Ca-Hf co-doped wurtzite AlN with 16.7% Ca and 16.7% Hf on the cation sites, (0001) film at +1% biaxial strain, one quasi-random Al32Ca8Hf8N48 cell | r2SCAN+rVV10 (remark: not checked against measurements) | lattice constant a: 3.331 Å | lattice constant c: 5.086 Å
o-HfO<sub>2</sub> (Pca2₁, polar), (011) film at -2% biaxial strain | r2SCAN+rVV10 (remark: not checked against measurements) | lattice constant a: 5.126 Å | lattice constant b: 5.023 Å | lattice constant c: 5.033 Å
Zr-substituted perovskite SrTiO<sub>3</sub> (1 Zr on Ti sites per 4 formula units), (001) film at -1% biaxial strain, space group P1, pseudocubic axes a ≤ b | r2SCAN+rVV10 (remark: not checked against measurements; for one orientation of the dopants) | lattice constant a: 3.913 Å | lattice constant b: 3.913 Å | lattice constant c: 4.014 Å | volume per formula unit: 61.48 Å³ | mean bond angle at the anions that join octahedra: 169.3 degrees
alpha′-Ag3In (space group Pm-3m) | DFT-PBEsol | lattice constant a: 4.1392 Å [lab value: a = 4.144 Å (diffraction)]
cubic zinc-blende Al<sub>0.75</sub>Sc<sub>0.25</sub>N with 12.5% of the cations substituted by La, stress-free, one quasi-random Al30Sc12La6N48 cell | DFT (r2SCAN) (remark: not checked against measurements) | lattice constant a: 4.636 Å
B-substituted wurtzite GaN (12.5% cation-site substitution), stress-free, one quasi-random Ga42B6N48 cell | DFT (LDA) (remark: not checked against measurements) | lattice constant a: 3.075 Å | lattice constant c: 5.022 Å
anatase TiO<sub>2</sub> with 3 Sc_Ti + 1 Sc_i per 12 f.u., lowest arrangement found, stress-free, space group P1, the ideal anatase cell's axes a ≤ b | r2SCAN+rVV10 (remark: not checked against measurements) | lattice constant a: 3.860 Å | lattice constant b: 3.954 Å | lattice constant c: 9.563 Å | volume per formula unit: 36.49 Å³ | largest deviation of a cell angle from 90°: 0.3 degrees
CrB-type YSi | DFT-PBEsol | lattice constant a: 4.2325 Å | lattice constant b: 10.4592 Å | lattice constant c: 3.8065 Å [lab value: a = 4.25 Å (on the paper's own axes)]
CaNi<sub>2</sub>Ge<sub>2</sub> (space group I4/mmm) | DFT (r2SCAN) | lattice constant a: 4.048 Å | lattice constant c: 9.981 Å
random wurtzite Al0.5In0.5N alloy | DFT (r2SCAN) | lattice constant a: 3.319 Å | lattice constant c: 5.358 Å | mean Al-N bond length: 1.922 Å | mean In-N bond length: 2.143 Å
KCu<sub>4</sub>Se<sub>3</sub> (space group P4/mmm) | DFT (r2SCAN) | lattice constant a: 3.970 Å | lattice constant c: 9.850 Å [lab value: a = 4.018, c = 9.72 Å]
perovskite BaTiO<sub>3</sub> with 1 Y and 1 Nb both substituting for Ti per 8 formula units, lowest arrangement found, stress-free, space group Cm, pseudocubic axes a ≤ b ≤ c | r2SCAN+rVV10 (remark: not checked against measurements) | lattice constant a: 4.051 Å | lattice constant b: 4.051 Å | lattice constant c: 4.125 Å | volume per formula unit: 67.68 Å³ | mean bond angle at the anions that join octahedra: 171.3 degrees | largest deviation of a cell angle from 90°: 0.2 degrees
ZrAuGa (space group P-6m2) | DFT (r2SCAN) | lattice constant a: 4.344 Å | lattice constant c: 6.795 Å
hcp Zn (space group P6<sub>3</sub>/mmc) | RPBE | lattice constant a: 2.6749 Å | lattice constant c: 5.1679 Å [lab value: a = 2.665, c = 4.947 Å (hcp, 298 K)]
wurtzite Al0.67Sc0.33N with B on 8.33% of the cation sites, (0001) film at +2% biaxial strain, one quasi-random Al28Sc16B4N48 cell | DFT-PBEsol (remark: not checked against measurements) | lattice constant a: 3.317 Å | lattice constant c: 4.743 Å
perovskite YScO3, stress-free, space group Pnma, pseudocubic axes a ≤ b ≤ c | r2SCAN+rVV10 | lattice constant a: 3.931 Å | lattice constant b: 3.931 Å | lattice constant c: 3.939 Å | volume per formula unit: 60.78 Å³